Computed values

formula & space group & case & functional & remark & result & observed \\
\hline
Ta-Au compound Ta$_2$Au & Fmmm, no. 69 & - & r2SCAN & - & cell volume per atom 17.6 Å3/atom & - \\
MoPt2-type WPt$_2$ & - & - & BEEF-vdW & - & N(E) within ~0.4 eV of E$_F$ 0.548 states/eV per atom & - \\
yttrium titanium fluoride YTiF$_6$ & Fm$\bar{3}$m, no. 225 & (001) surface, thickness t = 12.4 Å & HSE06 & doubtful & CBM depth below vacuum 3.87 eV & - \\
Ti-Ir compound Ti$_6$Ir$_5$ & Cmmm, no. 65 & (010) surface, thickness t = 12.7 Å & r2SCAN & - & work function 4.35 eV & - \\
Ca-Ag-In compound Ca$_2$AgIn & - & (100)-oriented slab, slab thickness ca. 10 Å, Miller indices {110} in the underlying cubic lattice, La substitution at the outermost Ca positions & AM05 & doubtful & N(E) within ~0.2 eV of E$_F$ 0.741 states/eV per atom & - \\
TiMo6Al & C2/m & neutral O interstitial, 24-atom cell, from the pure elements & AM05 & doubtful: it includes the strain energy of another functional's geometry & formation energy -1.86 eV & - \\
CuC2N3 & Cmcm & Pt substituting for Cu, 1 in 6 & r2SCAN+D3(BJ) & - & a-axis lattice constant 3.250 Å; lattice parameter b 5.736 Å; c-axis length 15.99 Å; average distance from the dopant site to its 2 nearest neighbors 1.903 Å; change in cell volume per atom -2.195 % & - \\
Y2IrNi & Fm-3m & neutral Y vacancy, 32-atom cell, from the pure elements & r2SCAN & - & formation energy 3.26 eV & - \\
cobalt selenide Co$_5$Se$_8$ & I$\bar{4}$m2, no. 119 & neutral point defect V$_\text{Se}$ (3-fold site), 26-atom host supercell & r2SCAN & - & N(E) within ~0.4 eV of E$_F$ 0.653 states/eV per atom & - \\
V-Ni-Pt compound V$_3$NiPt & Cmcm, no. 63 & - & r2SCAN & - & N(E) within ~0.4 eV of E$_F$ 0.854 states/eV per atom & - \\
Ta-W-Mo compound Ta$_3$WMo$_2$ & P4/mmm, no. 123 & (101) surface, thickness t = 12.1 Å & PBEsol & - & work function 3.94 eV & - \\
galena (lead sulfide) & Fm$\bar{3}$m, no. 225 & point defect Ru$_\text{Pb}$, 1 of 16 replaced & sX-LDA & doubtful & calculated widest gap in the density of states around E$_F$ 0.275 eV & undoped PbS (Fm-3m): band gap = 0.41 eV (powder, diffuse reflectance) \\
cubic Laves phase TaCr$_2$ & - & point defect Na$_\text{Ta}$, 1 of 8 replaced & PET-OMat-S (machine-learned potential) & - & substitution energy E$_{sub}$ 4.38 eV & - \\
V-Rh compound VRh$_5$ & Cmmm, no. 65 & (010) surface, thickness t = 22.5 Å & HSE06 & - & calculated E$_{gap}$ 0.00 eV & - \\
Pt-Zn compound PtZn$_3$ & C2/m, no. 12 & - & r2SCAN & - & N(E) within ~0.4 eV of E$_F$ 0.273 states/eV per atom & - \\
Rb$_5$CoTeO$_2$ & P4/mmm, no. 123 & - & r2SCAN+rVV10 & - & calculated widest gap in the density of states around E$_F$ 0.829 eV; calculated highest occupied to lowest unoccupied eigenvalue gap 0.536 eV & - \\